Calculated properties

| crystal | space group | case | theory | remark | result | observed |
|---|---|---|---|---|---|---|
| trigonal La3RhIn3Si2 | P31m | Pb_In, 1 in every 9 substituted | TM | - | density of states within about 0.4 eV of the Fermi level 0.467 states/eV per atom | - |
| orthorhombic CrNiGe | Cmcm | neutral O_i, 24 atoms per supercell | DFT-HSE06 | - | density of states within about 0.4 eV of the Fermi level 0.266 states/eV per atom; net spin moment of the cell 0.074 μB; largest spin moment on one atom 3.335 μB | - |
| Zr8Ni2AlGa | P422 | - | MACE-MPA-0 (machine-learned potential) | - | formation energy -0.35 eV per atom | - |
| Tl4ZrSe4 | C2/m | sheet, 2 layers | DFT-HSE06 | - | computed band gap 1.61 eV | - |
| monoclinic RuTlOCl4 | C2/m | - | rVV10 | - | lowest optical phonon at the zone centre (negative if imaginary) 49.08 cm⁻¹ | - |
| rhombohedral SrNiCu2(11-20) surface | R3m | thickness t = 4.1 Å | DFT-HSE06 | - | work function 3.60 eV | - |
| monoclinic Ta8Nb2C7S | Cc | two solute atoms far from each other | r2SCAN+SOC | - | density of states within about 0.4 eV of the Fermi level 0.343 states/eV per atom | - |
| M'-type YTaO4 | - | Ir_Ta, 1 in every 4 substituted | DFT-r2SCAN | - | computed widest gap near the Fermi level 1.594 eV; computed gap between filled and empty levels 0.300 eV | YTaO4 (P2/c): optical gap 5.1 eV (at an unstated temperature, from absorption and luminescence, on a powder) |
| rhombohedral CsK2Cu3Sb2 | R-3m | neutral V_Sb, 32 atoms per supercell | DFT-PBEsol | doubtful | net spin moment of the cell 0.494 μB; largest spin moment on one atom 0.018 μB | - |
| Rb4SeTe | R-3m | - | DFT-HSE06 | - | lattice constant a 5.880 Å; lattice constant c 28.79 Å; density 3.169 g/cm³; mean distance to the nearest neighbour 3.535 Å; shortest distance between two atoms 3.479 Å | - |
| tetragonal Ba2MgS2I2 | I4/mmm | - | DFT-HSE06 | - | computed smallest direct gap 3.630 eV | - |
| monoclinic ScIn7N8 | C2/m | C_N (site 1 of 4), 1 in every 16 substituted | DFT-PBEsol | - | substitution energy 3.24 eV | - |
| rhombohedral Pd3Se8 | R-3 | Fe_Pd, 1 in every 9 substituted | DFT-r2SCAN | - | substitution energy 0.14 eV | - |
| tetragonal SrMgLaIn(110) surface | P4mm | thickness t = 13.9 Å | rVV10 | - | density of states within about 0.2 eV of the Fermi level 0.988 states/eV per atom | - |
| CaYNi2As2 | P-3m1 | Na substituting for Ca, 1 in 4 | EV93 | - | density of states within about 0.4 eV of the Fermi level 0.581 states/eV per atom | - |
| cubic Fe3Ge | Pm-3m | Sb_Ge, 1 in every 8 substituted | r2SCAN+rVV10 | doubtful | net spin moment of the cell 62.75 μB | - |
| tetragonal Ag2CuAl | P4mm | Ga_Al, 1 in every 8 substituted | DFT-r2SCAN | - | substitution energy 0.35 eV | - |
| TaW5Mo4 | P4/mmm | - | DFT-PBEsol | - | formation energy -0.04 eV per atom | - |
| triclinic Ta3Nb2TiC6 | P1 | neutral V_C (site 1 of 6), 24-atom simulation cell, with respect to the elemental phases | DFT-PBEsol | doubtful: it relaxed to a cell whose proportions differ from the given one's by over 8% | formation energy 0.41 eV | - |
| NbRuRhAl | - | (110) film, about 8 Å thick, with Cu for the outermost Al | DFT-PBEsol | - | mean distance to the nearest neighbour 2.554 Å; height between the outermost atoms 6.627 Å; distance from a replaced site to the nearest atom of the rest of the film 2.626 Å | - |
| vacancy-ordered double perovskite Cs2TeCl6(111) surface | - | thickness t = 12.0 Å | DFT-PBEsol | - | ionization energy 6.03 eV | - |
| perovskite KTaO3 | - | S_O, 1 in every 24 substituted | DFT-HSE06 | - | computed widest gap near the Fermi level 3.014 eV; computed gap between filled and empty levels 3.014 eV | undoped KTaO3 (Pm-3m): band gap 3.4 eV |
| triclinic In8P5Sb3 | P1 | As_Sb (site 1 of 3), 1 in every 6 substituted | DFT-HSE06 | - | computed gap between filled and empty levels 0.026 eV | - |
| hexagonal Ni2PTe2 | P63/mmc | two-dimensional (2D) nanosheet, layer number N = 1 | r2SCAN+D3(BJ) | - | cleavage energy 0.46 J/m² | - |